{"formula": "GaMn3N", "sg": "#221", "xc": "BEEF-vdW", "spin polarisation near the Fermi level [%]": -28.89, "largest spin moment on one atom [μB]": 1.135, "measured": "ordered moment 2.34 μB (cubic, for Mn, 4.2 K)"}
{"formula": "RhCo", "sg": "#38", "case": "on the lattice of FeCo", "xc": "PBEsol", "spin polarisation near the Fermi level [%]": 20.07}
{"formula": "AlTiCeLaO6", "sg": "#146", "xc": "PBEsol", "spin polarisation near the Fermi level [%]": 85.15, "highest zone-centre vibration of the computed cell [cm⁻¹]": 729.3, "largest spin moment on one atom [μB]": 1.000}
{"formula": "CrAu2O2", "sg": "#164", "case": "+0.5% biaxial strain in the (0001) plane", "xc": "MS-PBEl", "spin polarisation near the Fermi level [%]": 85.01, "largest spin moment on one atom [μB]": 2.690}
{"formula": "Zn6TiZrY4", "sg": "#12", "xc": "PBEsol", "spin polarisation near the Fermi level [%]": 1.69}
{"formula": "CrTiNa2Te4", "sg": "#10", "xc": "r2SCAN", "spin polarisation near the Fermi level [%]": 99.97, "largest spin moment on one atom [μB]": 3.445}
{"formula": "Ni2VHfGe4", "sg": "#99", "case": "on the lattice of HfTiNi2Ge4", "xc": "r²SCAN+rVV10", "spin polarisation near the Fermi level [%]": -24.24, "largest spin moment on one atom [μB]": 1.229}
{"formula": "2H-VSe2", "sg": "#194", "xc": "LDA", "spin polarisation near the Fermi level [%]": -17.29, "largest spin moment on one atom [μB]": 0.569}
{"formula": "ReNb2ZrS8", "sg": "#156", "case": "+1.6% biaxial strain in the (0001) plane", "xc": "rVV10", "spin polarisation near the Fermi level [%]": -9.15, "largest spin moment on one atom [μB]": 0.358, "energy relative to the unstrained cell [meV/atom]": 6.958, "mean in-plane stress, positive in tension [GPa]": 3.347}
{"formula": "Zr3V3C5N", "sg": "P4/mmm", "xc": "mTASK", "remark": "doubtful", "spin polarisation near the Fermi level [%]": 67.47}
{"formula": "Mn2CoSn", "sg": "F-43m", "case": "+1% biaxial strain in the (111) plane", "xc": "MS-PBEl", "remark": "doubtful: the run may have ended in a false, metastable or unconverged electronic or spin state", "spin polarisation near the Fermi level [%]": -36.90, "largest spin moment on one atom [μB]": 3.732}
{"formula": "FeVSb", "sg": "#194", "case": "+3% uniaxial strain along [1-100], other dimensions held", "xc": "MS-PBEl", "remark": "doubtful", "spin polarisation near the Fermi level [%]": 12.77, "largest spin moment on one atom [μB]": 1.196}
{"formula": "Pt3Ni", "sg": "#221", "case": "on the lattice of TaPt3", "xc": "r²SCAN+rVV10", "remark": "doubtful", "spin polarisation near the Fermi level [%]": -49.47}
{"formula": "Ir7Fe", "sg": "#225", "xc": "BEEF-vdW", "remark": "not the ground state", "spin polarisation near the Fermi level [%]": 11.99, "shear modulus (Hill average) [GPa]": 187.0, "Young's modulus (Hill average) [GPa]": 463.2, "elastic constant C11 [GPa]": 479.7, "elastic constant C12 [GPa]": 202.7, "elastic constant C44 [GPa]": 228.7}
{"formula": "Ni4W", "sg": "#166", "xc": "PBEsol", "spin polarisation near the Fermi level [%]": -53.51, "shear modulus (Hill average) [GPa]": 43.25, "Young's modulus (Hill average) [GPa]": 122.1, "elastic constant C11 [GPa]": 311.5, "elastic constant C12 [GPa]": 254.5, "elastic constant C13 [GPa]": 132.6, "measured": "Ni4W (alloy, Fm-3m): Young's modulus 253 GPa (film, nanoindentation)"}
{"formula": "PrAuSi", "sg": "P63mc", "xc": "PBEsol", "spin polarisation near the Fermi level [%]": 94.44, "largest spin moment on one atom [μB]": 1.937}
{"formula": "CoTiGe", "sg": "#189", "xc": "WC", "spin polarisation near the Fermi level [%]": 7.19, "largest spin moment on one atom [μB]": 0.153}
{"formula": "TaReS3Te", "sg": "P3m1", "xc": "rVV10", "spin polarisation near the Fermi level [%]": -5.19, "shear modulus (Hill average) [GPa]": 18.26, "Young's modulus (Hill average) [GPa]": 48.72, "elastic constant C11 [GPa]": 123.9, "elastic constant C12 [GPa]": 78.85, "elastic constant C13 [GPa]": 9.67}
{"formula": "Ni2Pt7", "sg": "#162", "case": "at 5 GPa", "xc": "BEEF-vdW", "remark": "doubtful", "spin polarisation near the Fermi level [%]": -46.45}
{"formula": "Ti4N", "sg": "Pm-3m", "case": "on the lattice of Zr4N", "xc": "r2SCAN", "spin polarisation near the Fermi level [%]": -31.60, "largest spin moment on one atom [μB]": 1.234}
{"formula": "Ni6SiGa", "sg": "#123", "xc": "HSE06", "spin polarisation near the Fermi level [%]": 89.32, "largest spin moment on one atom [μB]": 0.647}
{"formula": "V6CuAu", "sg": "Pm-3", "xc": "PBEsol", "spin polarisation near the Fermi level [%]": 10.30, "shear modulus (Hill average) [GPa]": 81.11, "Young's modulus (Hill average) [GPa]": 214.8, "elastic constant C11 [GPa]": 366.4, "elastic constant C12 [GPa]": 121.8, "elastic constant C44 [GPa]": 61.25}
{"formula": "Cu3Rh", "sg": "#47", "case": "on the lattice of AuCu3", "xc": "HSE06", "spin polarisation near the Fermi level [%]": -36.20, "largest spin moment on one atom [μB]": 0.941}
{"formula": "CuY2Mg", "sg": "#99", "case": "on the lattice of MgY2Ag", "xc": "r2SCAN", "spin polarisation near the Fermi level [%]": 23.60}